Within MS2, TiTaW2 (P4/mmm) is found to have an average DOS within approximately ±0.2 eV of the Fermi level of 1.190 states/eV per atom and an avg. Fermi velocity vF of 4.907 10⁵ m/s.

SnSiO4 (P21) was studied in MACE-MPA-0 (machine-learned potential), where its softest optical mode frequency at q = 0 (negative if unstable) equals 82.41 1/cm.

Ga3AlO6 (Cm) (+2% uniaxial strain parallel to [010]) was studied in HSE06@PBE, where its calculated band gap equals 4.45 eV. As measured, Al0.5Ga1.5O3 (alloy, monoclinic beta, C2/m) has a band gap of 5.15 eV (film, XPS energy loss onset).

Within MACE-MPA-0 (machine-learned potential), TiTa3O8 (P4/mmm) is found to have an isotropic shear modulus μ (Hill approximation) of 57.53 GPa, a VRH Young's modulus of 161.0 GPa, a C11 of 359.2 GPa, a C12 of 296.6 GPa, a C13 of 145.8 GPa and a C33 of 495.5 GPa.

YScGaN3 (P3m1) was studied in revPBE, where its CBM effective mass equals 0.36 m0.

Sn3PtSe8 (P-3m1) was studied in PBE0, where its calculated smallest valence-to-conduction band gap at the same k-point equals 2.239 eV.

Within rev-vdW-DF2, TaNiAl2 (I4/mmm) is found to have a V/N of 14.7 Å³ per atom.

beta-titanium tribromide (+1.2% (0001) biaxial strain) was studied in PBE+D3(BJ), where its lattice parameter a equals 6.632 Å, its length of lattice vector c equals 5.884 Å, its density equals 4.262 g/cc, its nearest-neighbor distance averaged over all atoms equals 2.561 Å, its d_min(Ti–first shell) equals 2.561 Å and its longest Ti bond length in the first coordination shell equals 2.561 Å. As measured, unstrained TiBr3 (P63/mcm) has a = 6.595, c = 6.095 Å (powder). As measured, unstrained TiBr3 (rhombohedral, R-3) has a density of 4.24 g/cm³ (X-ray diffraction).

Within GFN1-xTB (tight binding), SiGe (Imm2) (-2.25% biaxial strain in the (100) plane) is found to have a softest optical mode frequency at q = 0 (negative if unstable) of 77.09 1/cm.

LiScZn2O4 (Pmmm) (in the unit cell of LiScMn2O4) was studied in PBE, where its nearest-neighbor distance averaged over all atoms equals 2.027 Å and its average Zn-site bond length (4 nearest neighbors) equals 1.918 Å.

HfSnGe3SiN8 (Pm) was studied in PBE, where its V/N equals 13.7 Å³ per atom.

zinc metastannate (R3c) was studied in LDA, where its CBM effective mass equals 0.17 m0.

fluorite-type magnesium fluoride was studied in PBEsol, where its V/N equals 9.9 Å³ per atom. Measurements on MgF2 (P42/mnm) find a volume of 10.87 Å³/atom (diffraction).

Mo3WS8 (Imm2) was studied in PBE+D3(BJ), where its lattice parameter a equals 3.150 Å, its lattice parameter b equals 24.16 Å, its length of lattice vector c equals 5.456 Å, its density equals 5.823 g/cc, its nearest-neighbor distance averaged over all atoms equals 2.400 Å and its d_min(Mo–first shell) equals 2.399 Å.

Hf3Nb3Si2 (R32) was studied in LDA (remark: doubtful: it includes the strain energy of another functional's geometry), where its formation enthalpy equals -0.34 eV per atom.

Within rev-vdW-DF2, WMoSe2Te2 (P3m1) (+2% (0001) biaxial strain) is found to have a (0001) out-of-plane strain of -0.949 %.

gold was studied in revTPSS, where its average DOS within approximately ±0.2 eV of the Fermi level equals 0.278 states/eV per atom, its avg. Fermi velocity vF equals 13.59 10⁵ m/s, its isotropic shear modulus μ (Hill approximation) equals 30.17 GPa, its VRH Young's modulus equals 85.69 GPa, its C11 equals 200.6 GPa and its C12 equals 168.2 GPa. Experimentally, it has a shear modulus of 28 GPa (fcc, 293 K), a Young's modulus of 82.7 GPa (298 K), a C11 of 186 GPa (fcc, single crystal, 298 K) and a C12 of 159 GPa (fcc).

Within PBEsol, TiNbN2 (C2/m) (-1% (001) biaxial strain) is found to have an average DOS within approximately ±0.4 eV of the Fermi level of 0.423 states/eV per atom, a strain-induced change in total energy of 3.546 meV/atom and a mean in-plane normal stress in the tension-positive convention of -5.480 GPa.

Within PBE, barium hexafluorogermanate (R-3m) (+1.6% (0001) biaxial strain) is found to have a strain-induced change in total energy of 1.961 meV/atom and a mean in-plane normal stress in the tension-positive convention of 1.334 GPa.

Within HSE06, titania (P4_2/nmc) (in the unit cell of HfO2) is found to have a calculated band gap of 3.18 eV. In experiments on unstrained TiO2 (phase not stated), the band gap is 2.9 eV.

Within PET-MAD-S 1.6 (machine-learned potential), HfGeSi4N8 (I-4) (-3% (001) biaxial strain) is found to have a V/N of 10.5 Å³ per atom.

Within r2SCAN, InGa2Sb2As (Cm) is found to have a density of 5.527 g/cc, a nearest-neighbor distance averaged over all atoms of 2.569 Å, a lattice parameter a of 14.35 Å, a lattice parameter b of 4.319 Å, a length of lattice vector c of 6.126 Å and a ∠(a, c) of the conventional cell of 115.0 °.

ZnAl (Cm) was studied in PBEsol, where its average DOS within approximately ±0.2 eV of the Fermi level equals 0.308 states/eV per atom.

Ti2CN (P3m1) (-2.4% uniaxial strain parallel to [0001]) was studied in PBE, where its average DOS within approximately ±0.4 eV of the Fermi level equals 0.301 states/eV per atom, its strain-induced change in total energy equals 8.555 meV/atom and its uniaxial stress (tension positive) equals -11.03 GPa.